First-principles data

In2GaAsSb2 in P3m1
functional: DFT (PBEsol)
remark: without LO-TO splitting
top optical phonon: 212 cm-1

triclinic Sr3Hf3Sb2P4 in P-1
functional: r2SCAN meta-GGA
remark: without LO-TO splitting
top optical phonon: 319 cm-1

Cu2CdSnS2Se2 in Fmm2
functional: DFT (PBEsol)
remark: without LO-TO splitting
top optical phonon: 307 cm-1

trigonal B3N2As in P3m1, on the lattice of B3N2P
functional: DFT (PBEsol)
remark: without LO-TO splitting
top optical phonon: 1142 cm-1

monoclinic Ba2BiNbO6 in C2/m, +0.8% uniaxial strain along [001]
functional: DFT (PBEsol)
remark: without LO-TO splitting
top optical phonon: 734 cm-1

tetragonal Mn2PtGe in P4/mmm
functional: PET-OMat-S (machine-learned potential)
remark: without LO-TO splitting
top optical phonon: 255 cm-1

2H-tungsten disulfide, +3.38% shear strain between [11-20] and [0001]
functional: rVV10
remark: without LO-TO splitting
top optical phonon: 419 cm-1
experiment: WS2 (P63/mmc): highest zone-centre phonon = 438 cm⁻¹ (at 300 K, by infrared reflectance, on a pressed pellet)

tetragonal Pt4GeSi in P4mm
functional: DFT (PBEsol)
remark: without LO-TO splitting
top optical phonon: 453 cm-1

wurtzite ZnTe in P63mc, -0.75% biaxial strain in the (10-10) plane
functional: DFT (PBEsol)
remark: without LO-TO splitting
top optical phonon: 185 cm-1
experiment: unstrained ZnTe (zinc blende, F-43m): highest zone-centre phonon = 177 cm⁻¹ (single crystal, 300 K, off-resonance Raman)

tetragonal InGa2AlSb4 in I-4, +2% uniaxial strain along [110]
functional: r2SCAN meta-GGA
remark: without LO-TO splitting
top optical phonon: 297 cm-1

rhombohedral Ge3C in R3m
functional: DFT-LDA
remark: without LO-TO splitting
top optical phonon: 636 cm-1

tetragonal NaHgSbSe4 in I-4
functional: HSE06 hybrid DFT
remark: without LO-TO splitting
top optical phonon: 260 cm-1

rhombohedral KCu4P3 in R-3m
functional: DFT (PBEsol)
remark: without LO-TO splitting
top optical phonon: 342 cm-1

trigonal Sn3S2Se4 in P3m1, -1% uniaxial strain along [0001]
functional: SevenNet-l3i5+D3(BJ) (machine-learned potential)
remark: without LO-TO splitting
top optical phonon: 298 cm-1

Mg2HgZn2O5 in R3m
functional: r2SCAN meta-GGA
remark: without LO-TO splitting
top optical phonon: 620 cm-1

MgSc2GeO6 in R-3
functional: DFT (PBEsol)
remark: without LO-TO splitting
top optical phonon: 685 cm-1